Computed values

formula  space group  system  experiment  method  remark  computed band gap [eV]
Mg₂HgSeTe₂  I4̄m2  using the HgCd₂SeTe₂ cell parameters  -  MS2  -  0.97
Ge₂Sb₂Se₅  Cm  -  -  HSEsol  -  0.24
BaPbTi2O6  Amm2  -0.75% biaxial strain in the (001) plane  -  HSE03  -  3.24
HfO₂  P4₂/nmc  -  HfO2 (monoclinic, P21/c): band gap = 6.0 eV (approximate)  WC  -  4.55
Cs₂S  P4₂/mnm  -  -  PBE0@PBE  -  2.65
ordered Ba₀.₅Sr₀.₅HfO₃  P4/mmm  +1.5% biaxial strain parallel to (001)  -  DFT (PBEsol)  -  3.46
Si2CO6  C2  -  -  DFT (PBEsol)  -  6.13
double perovskite NbYBa₂O₆  -  +1.5% biaxial strain parallel to (110)  unstrained NbYBa2O6 (Fm-3m): band gap = 3.8 eV (powder, diffuse reflectance)  DFT (PBEsol)  -  2.79
In₂B₂P₃As  Pmm2  -  -  DFT-LDA  -  0.00
ordered PbZr₀.₅Ti₀.₅O₃  Pmm2  -1.2% biaxial strain parallel to (010)  -  DFT-LDA  -  2.17
ordered CuI₀.₂₅Cl₀.₇₅  P4̄3m  -1% biaxial strain parallel to (111)  -  DFT (PBEsol)  -  0.58
BaSe2  I4/mmm  -  -  HSE03  -  1.78
rhombohedral Sb  R3̄m  -1% biaxial strain parallel to (0001)  unstrained Sb (amorphous): band gap = 0.1 eV  DFT-LDA  -  0.00
ZnMg₅O₆  C2/m  [001], [010] shear strain component = +3%  -  DFT (PBEsol)  -  3.53
CdSc2SnO6  P-6m2  on the lattice of CdIn2SnO6  -  DFT (PBEsol)  -  0.00
rhombohedral BaTiO3  R3m  -1.5% biaxial strain in the (0001) plane  BaTiO3 (P4mm): band gap = 3.2 eV (undoped)  GLLB-SC  -  4.24
ordered Al₀.₅Ga₀.₅As  P4̄m2  +1.6% biaxial strain parallel to (001)  -  DFT-LDA  -  0.70
ordered MgSn₀.₅Si₀.₅N₂  I4̄  uniaxial strain ε = -0.75% along [100]  -  HSE06@PBE  -  3.55
NbTaS₅  P2/m  -  -  r2SCAN meta-GGA  -  0.00
ordered Sn₀.₂₅Ge₀.₁₂₅Si₀.₆₂₅  Cmm2  -  -  r2SCAN meta-GGA  -  0.38
trigonal Se  P3221  -  band gap = 1.74 eV (hexagonal, 300 K, direct)  PBE+D3(BJ)  doubtful: it relaxed to a cell whose proportions differ from the given one's by over 8%  0.45
AlScYN₃  P3m1  -  -  r2SCAN meta-GGA  -  0.73
ordered Ga₀.₇₅Al₀.₂₅N  Cm  uniaxial strain ε = +1.5% along [001]  Ga0.75Al0.25N (alloy): optical gap = 4.2 eV (film, nanostructure, 10 K, approximate absorption edge, waveguide layer in GaN quantum dot heterostructure, photoluminescence excitation)  HSE06@PBE  -  3.64
Pd2Au  Immm  -  -  r2SCAN meta-GGA  -  0.00
InSc₂Y₃N₆  P3m1  ε_biax = +1% in the (0001) plane, all other strains zero  -  DFT (PBE)  -  0.55
Al₂Ni  Fm3̄m  -  -  DFT-LDA  -  0.00
NiAsSe  Immm  using the NiAsTe cell parameters  -  vdW-DF-C09  -  0.00
Cu₂LiF₅  Cmcm  uniaxial strain ε = +1.2% along [001]  -  DFT (PBEsol)  -  0.00
Al₂LuLaO₆  R32  ε_biax = +2.4% in the (0001) plane, all other strains zero  -  HSE06@PBE  doubtful: the result may have an error that comes from the set-up or the analysis  6.76
SbVC₂  -  2D sheet  -  HSE06 hybrid DFT  -  0.88
InGa2P3  I-4m2  -3.6% uniaxial strain along [100]  -  DFT (PBEsol)  -  1.00
α-SnSe  Pnma  -  band gap = 0.9 eV (Pnma, indirect)  DFT-LDA  -  0.32